## HfSiC2 [P63mc]
TASK results
electron effective mass: 0.34 m₀

## Sn₃Ge₂Si₃ [P3m1, no. 156], P = 1.5 GPa
HISS results
near-Fermi-level density of states (DOS, window half-width ≈ 0.2 eV): 0.086 states/eV per atom

## Hf3Zn [Pm-3m]
HSE06 hybrid DFT results
K0: 102 GPa

## Rb₂TiCl₆ [P3̄m1, no. 164], keeping the Cs₂TiCl₆ lattice
MGGAC results
computed E_gap: 2.75 eV

## α-Ti [P63/mmc]
optB88-vdW results
near-Fermi-level density of states (DOS, window half-width ≈ 0.4 eV): 1.343 states/eV per atom

## corundum-type In2O3 [R-3c], +1.5% biaxial strain in the (11-20) plane
r2SCAN meta-GGA results
lowest optical-branch frequency at the BZ center (negative for an imaginary mode): 124.0 cm⁻¹
average ε∞: 4.526
orientationally averaged refractive index in the long-wavelength limit: 2.127
expt.: unstrained In2O3 (Ia-3): electronic permittivity = 4.5; unstrained In2O3 (cubic, Tl2O3 type, Ia-3): refractive index = 2.08 (at 589.3 nm)

## BaVZnF₆ [P312, no. 149]
WC results
maximum atom-resolved spin moment: 2.683 Bohr magnetons

## Mo₂PtNi [Pmmm, no. 47]
PBEsol+DMFT results
highest long-lived on-site d-electron moment in the paramagnetic (PM) phase: 0.149 Bohr magnetons
maximum equal-time d-shell moment: 1.764 Bohr magnetons
QP mass enhancement: 1.277

## NbFeCoSi [F4̄3m, no. 216]
r2SCAN meta-GGA results
C12: 186.4 GPa
C44: 111.9 GPa
maximum atom-resolved spin moment: 1.250 Bohr magnetons
isotropic Poisson ratio (VRH): 0.324
polycrystalline P-wave velocity: 6.750 km/s
aggregate shear-wave velocity VS: 3.446 km/s

## LaBi₂O₄Br [P4/mmm, no. 123]
rMS-RPBEl results
average volume per atom: 19.1 A^3/atom

## Fe₄Pt₄AlGa [P2/m, no. 10]
DFT-LDA results
near-Fermi-level density of states (DOS, window half-width ≈ 0.4 eV): 0.873 states/eV per atom
spin polarization P close to the Fermi level: -38.55 %
maximum atom-resolved spin moment: 2.494 Bohr magnetons

## MgH₄O₂I₂ [C2/m, no. 12]
DD-r²SCANH results
computed E_gap: 6.44 eV

## MgPbF₆ [Fm3̄m, no. 225]
PET-MAD-S 1.6 (machine-learned potential) results
average volume per atom: 16.5 A^3/atom
expt.: MgPbF6 (R-3): volume = 13.88 Å³/atom (diffraction)

## TaNb [Fd3̄m, no. 227]
PBEsol+DMFT results
highest long-lived on-site d-electron moment in the paramagnetic (PM) phase: 0.130 Bohr magnetons
maximum equal-time d-shell moment: 1.732 Bohr magnetons
QP mass enhancement: 1.061

## TaTiPd₄Zn₂ [Cmmm, no. 65]
DFT-LDA results
remark: doubtful: it includes the strain energy of another functional's geometry
E_f: -0.49 eV atom⁻¹

## LiGaSe₂ [P4̄m2, no. 115]
MGGAC results
electron effective mass: 0.23 m₀

## CdHgZnSe₃ [Cm, no. 8]
r2SCAN meta-GGA results
mean Se-site bond distance (CN = 4): 2.597 Å

## HfSe2BrCl [P1]
PET-OMAD-S+D3(BJ) (machine-learned potential) results
average volume per atom: 24.0 A^3/atom

## delafossite YCuO₂ [R3̄m, no. 166]
HSE06 hybrid DFT results
computed min. direct gap: 4.071 eV
50th-percentile optical transition energy: 9.000 eV

## RhAuCu₄ [F4̄3m, no. 216]
MS-B86bl results
E_f: 0.07 eV atom⁻¹

## MgSc2Se [R-3m]
optB86b-vdW results
E_f: -0.78 eV atom⁻¹

## Ca₄La₂AlInO₂ [I4/mmm, no. 139]
GGA-PBEsol results
remark: doubtful: the cell and its end members may not have kept one structure
Ca₂LaAlO–Ca₂LaInO mixing energy (P4/mmm endmembers as reference): 0.833 meV per atom

## Cd₂SiGePAs₃ [P1, no. 1], keeping the Zn₂SiGePAs₃ lattice
r2SCAN meta-GGA results
computed min. direct gap: 1.597 eV

## hexagonal diamond Si, shear strain of +3% between the [11̄00] and [0001] directions
HSE06 hybrid DFT results
⟨dNN⟩: 2.344 Å
shortest Si–X distance (X in the first shell): 2.342 Å
distance from Si to its farthest first-shell neighbor: 2.369 Å